tetragonal MgBeSi2P4 (I-4), Cd dopant on a Mg site, sublattice concentration 1/4 | HSE06 hybrid DFT | theoretical widest gap near the Fermi level 1.992 eV | theoretical gap between filled and empty levels 1.992 eV
rhombohedral Zr3TaN4 (R-3m), neutral N vacancy defect (next to 6 Zr), 32-atom host supercell, chemical potentials taken from the elemental phases | GGA-PBEsol | formation energy 3.42 eV
orthorhombic CuHg2InS4 (Pmn2_1), Pb dopant on a Cu site, sublattice concentration 1/4 | optB88-vdW | theoretical gap between filled and empty levels 0.000 eV
tetragonal Zr4N3 (I4/mmm) | r2SCAN meta-GGA | lattice constant a 4.579 Å | lattice constant c 9.250 Å | density 6.968 g/cm³ | mean distance to the nearest neighbour 2.249 Å | shortest distance between two atoms 2.194 Å
Ta2NbMo3 (P4/mmm), neutral Mo-on-Ta antisite, 24-atom cell, from the pure elements | N12 | formation energy 0.18 eV
Sn4S5SeTe2 (Pm) | HISS | density of states within about 0.4 eV of the Fermi level 0.129 states/eV per atom
triclinic Mg3Cd3S2Te4 (P1), Bi dopant on a Te site (site 3 of 4), sublattice concentration 1/12 | r2SCAN+rVV10 (remark: doubtful: it includes the strain energy of another functional's geometry) | substitution energy 2.33 eV
monoclinic WMoSSe3 (P2/m) | HSE06+D3 | theoretical band gap 1.42 eV
Hf2Zn3, (001) film, about 8 Å thick, with Hg for the outermost Zn | r2SCAN meta-GGA | density of states within about 0.2 eV of the Fermi level 0.775 states/eV per atom
tetragonal Au2Ag (I4/mmm), Cd dopant on an Ag site, sublattice concentration 1/9 | r2SCAN meta-GGA | substitution energy -0.32 eV
monoclinic Ti2NbAl9 (C2/m), Ga dopant on an Al site (site 2 of 5), sublattice concentration 1/27 | GGA-PBEsol | density of states within about 0.4 eV of the Fermi level 0.356 states/eV per atom
monoclinic Ba8ZnGa2 (C2/m), (110) face, 5.5 Å slab | GGA-PBEsol | density of states within about 0.2 eV of the Fermi level 1.026 states/eV per atom
Ca2SiS4 (Fddd), (010) surface, 11.9 Å film | HSE03 | theoretical smallest direct gap 3.462 eV
orthorhombic SrCaSe3S (Aem2) | r2SCAN meta-GGA | hole mass (harmonic mean over directions) 0.459 m_e | shear modulus (Hill average) 29.27 GPa | Young's modulus (Hill average) 73.38 GPa | energy of mixing from SrCaSe4 and SrCaS4 in the P4/nbm structure 13.15 meV/atom | Poisson's ratio (Hill average) 0.254 | longitudinal speed of sound in a polycrystal 4.520 km/s
Ga2Te5 (I4/m), Ca substituting for Te (3-fold site), 1 in 20 | HSE06 hybrid DFT | theoretical widest gap near the Fermi level 1.488 eV | theoretical gap between filled and empty levels 1.488 eV [experiment: Ga2Te5 (I4/m): smallest direct gap = 1.36 eV (film, optical absorption corrected for scattering)]
tetragonal GaAlNP (P-4m2), Sn dopant on an Al site, sublattice concentration 1/8 | PET-OMAD-S (machine-learned potential) | substitution energy 1.90 eV
tetragonal LaTiGe (P4/nmm), (100) face, 4.1 Å slab | r2SCAN meta-GGA | work function 2.77 eV
orthorhombic ordered In0.75Al0.25As (Amm2), neutral antisite In on the Al sublattice, simulation box of 32 atoms | r2SCAN+D3(BJ) | theoretical widest gap near the Fermi level 0.621 eV | theoretical gap between filled and empty levels 0.621 eV
orthorhombic CaNiIn2 (Cmcm), (001) face, 3.8 Å slab | HSE06 hybrid DFT | theoretical band gap 0.00 eV
tetragonal GeS2 (P4_2/nmc), Se dopant on a Ge site, sublattice concentration 1/8 | HSE06+D3(BJ) | theoretical widest gap near the Fermi level 1.927 eV | theoretical gap between filled and empty levels 1.927 eV [experiment: undoped GeS2 (phase not stated): band gap = 3.4 eV]
tetragonal RhPt8 (I4/mmm), Pd dopant on a Pt site (next to 11 Pt and 1 Rh), sublattice concentration 1/24 | r2SCAN+SOC | density of states within about 0.4 eV of the Fermi level 1.442 states/eV per atom
monoclinic CoPd3Si4 (Pm), Al dopant on a Co site, sublattice concentration 1/4 | r2SCAN+rVV10 | density of states within about 0.4 eV of the Fermi level 0.280 states/eV per atom
tetragonal Nb5Ir4Pd (P4/mmm), (101) face, 5.6 Å slab | SOGGA | density of states within about 0.2 eV of the Fermi level 1.201 states/eV per atom
triclinic K2AuI2Br3 (P1) | GGA-PBEsol | energy of mixing from K2AuI5 and K2AuBr5 in the C2/m structure -1.161 meV/atom
HfZr3Nb, film with its surfaces parallel to the (010) planes, approximately 14 Å thick, indexed in the ordered unit cell, with Sc on the outermost Zr sites | HSE03 | work function 3.70 eV
cubic CrIrGa2 (Fm-3m), Al dopant on a Ga site, sublattice concentration 1/16 | r2SCAN meta-GGA | lattice constant a 6.077 Å | mean distance from the doped site to its 8 nearest neighbours 2.632 Å | change in volume per atom -0.185 %
monoclinic YIn2SnSe4 (P2/m), Sb dopant on a Sn site, sublattice concentration 1/4 | optB88-vdW | density of states within about 0.4 eV of the Fermi level 0.254 states/eV per atom
rock-salt GaN (Fm-3m), (110) surface, 13.4 Å film | EV93 | electron affinity 4.05 eV [experiment: GaN (P63mc): electron affinity = 4.1 eV (n-type)]
monoclinic AcHO2 (P2_1/m), (100) face, 13.0 Å slab | DFT-LDA | electron affinity 1.88 eV
Zr2Ni2Ag (P4/mbm) | HSE06 hybrid DFT (remark: doubtful: it includes the strain energy of another functional's geometry) | formation energy -0.37 eV per atom
SrHOI (Pnma), (010) surface, 10.5 Å film | GGA-PBEsol | ionization potential 5.21 eV
tetragonal Ba2HFBr2 (P-4m2), I dopant on a Br site, sublattice concentration 1/8 | HSE06 hybrid DFT | theoretical widest gap near the Fermi level 4.805 eV | theoretical gap between filled and empty levels 4.805 eV